## Hf2ZrC2N [P3m1], -1.2% biaxial strain in the (0001) plane
DFT-LDA results
calculated bandgap energy: 0.00 eV

## Nb₂Ru₃Ta [P4/mmm, #123], -3.6% biaxial strain in the (100) plane, other dimensions held
PW91 results
calculated bandgap energy: 0.00 eV

## ThCr2Si2-type Pd₂Sb₂Sr
MS2 results
calculated bandgap energy: 0.00 eV
lab value: band gap = 0 eV (a metal, no gap)

## CaNi₅SrZn₅ [Cmm2, #35], -3% uniaxial strain along [100]
GGA-PBE results
calculated bandgap energy: 0.00 eV

## Mo₂SeTe₃ [P6̄m2, #187]
GGA-PBE results
calculated bandgap energy: 0.35 eV

## MoS₃TeW [P3m1, #156]
GLLB-SC results
calculated bandgap energy: 0.82 eV

## CdPbS₂ [P3m1, #156]
PBE0@PBE results
calculated bandgap energy: 2.55 eV

## NbO₄V [P4̄m2, #115]
SCAN results
remark: doubtful: the gap is so narrow that the bands may be crossed or inverted
calculated bandgap energy: 0.11 eV